r2SCAN+D3(BJ) run on LiH₄PCO₃ (P2₁/c), uniaxial [010] strain of +2.4% finished: calculated direct band gap = 6.648 eV
BEEF-vdW run on C₈H₂Cl₄O₄ (C2/m), at 3 gigapascals finished: CBM effective mass = 2.45 m_e
LDA run on 2H-NbSe₂ (remark: doubtful: a label or description may not fit the structure that was computed) finished: cell volume per atom = 20.7 Å³/atom; vs lab value: volume = 21.44 Å³/atom (diffraction)
SevenNet-0 (machine-learned potential) run on KNa3I4 (Cmmm) finished: cell volume per atom = 37.4 Å³/atom
r2SCAN+D3(BJ) run on cyclododecasulfur (S), at 3 gigapascals finished: cell volume per atom = 21.8 Å³/atom; vs lab value: S (Pnnm) at ambient pressure: volume = 26.05 Å³/atom (diffraction)
TASK run on Mg₆SiGe₃ (Immm) finished: density of states within about 0.4 eV of the Fermi energy = 0.242 states/eV per atom
mBJ run on strontium tin oxide SrSnO₃ (Imma), biaxially strained by -2% in the (100) plane finished: harmonic mean of the directional hole effective masses = 1.832 m_e
PET-OMat-S (machine-learned potential) run on intermetallic SnNi₃ (I4/mmm) finished: K0 = 160 GPa
LDA run on BaSbAs₂ (C2/m), +4.5% shear deformation between [010] and [100] finished: density of states within about 0.2 eV of the Fermi energy = 0.112 states/eV per atom
r²SCAN run on magnesium nickel platinum sulfide Mg₄NiPtS₈ (C2/m), uniaxial [100] strain of -1.6% finished: cell volume per atom = 19.3 Å³/atom
LDA run on intermetallic SmPt₂Zn₂ (P4/mmm) finished: net spin moment = 1.15 μ_B/atom
GGA-PBEsol run on HfMn3Ga8 (P3m1) finished: cell volume per atom = 15.7 Å³/atom
LDA (VWN) run on intermetallic WCo₂ (Fd-3m), magnetic ordering: ferromagnetic finished: density of states within about 0.2 eV of the Fermi energy = 1.651 states/eV per atom, maximum spin magnetic moment on a single atom = 0.000 μB
GGA-PBEsol run on strontium manganese tungsten oxide SrMnWO₆ (P312) finished: K0 = 107 GPa
PET-OMAD-S (machine-learned potential) run on Ir₄Rh₄Zn₄Al₃Ga (P-42m) finished: ΔEf = -0.64 eV atom⁻¹
HSE06 run on intermetallic ZrTl₂Ga (I4/mmm) finished: density of states within about 0.2 eV of the Fermi energy = 0.266 states/eV per atom, ⟨vF⟩ = 8.527 10⁵ m/s
rev-vdW-DF2 run on rock-salt GeS (Fm-3m), at 2 GPa (remark: doubtful) finished: K0 = 74 GPa; vs lab value: GeS (alpha-SnS type, Pnma) at ambient pressure: bulk modulus = 40.7 GPa
PBEsol+DMFT run on Ba4NiAgO8 (Cmmm), -1% uniaxial strain along [100] finished: calculated bandgap energy = 0.00 eV
SevenNet-l3i5 (machine-learned potential) run on intermetallic GdCuIn (P-62m) finished: cell volume per atom = 21.7 Å³/atom
PET-OMAD-S (machine-learned potential) run on intermetallic ScTaZn₄ (P6₃mc) finished: wavenumber of the lowest-lying optical phonon at the Brillouin zone centre (negative if imaginary) = 77.29 1/cm
HSE06 run on BaPuO3 (Pm-3m) (remark: doubtful) finished: calculated bandgap energy = 2.53 eV
MVS run on gallium iron nitride Ga₄Fe₄N (I4/mmm) finished: density of states within about 0.2 eV of the Fermi energy = 0.685 states/eV per atom, electron spin polarization in an energy window around EF = -70.36 %, maximum spin magnetic moment on a single atom = 2.502 μB
N12-SX run on Ca2WSeO8 (P2/c), +1.5% uniaxial strain along [100] finished: calculated bandgap energy = 5.97 eV
MACE-MPA-0 (machine-learned potential) run on intermetallic NiRh₃Co₄ (P4mm) finished: cell volume per atom = 12.3 Å³/atom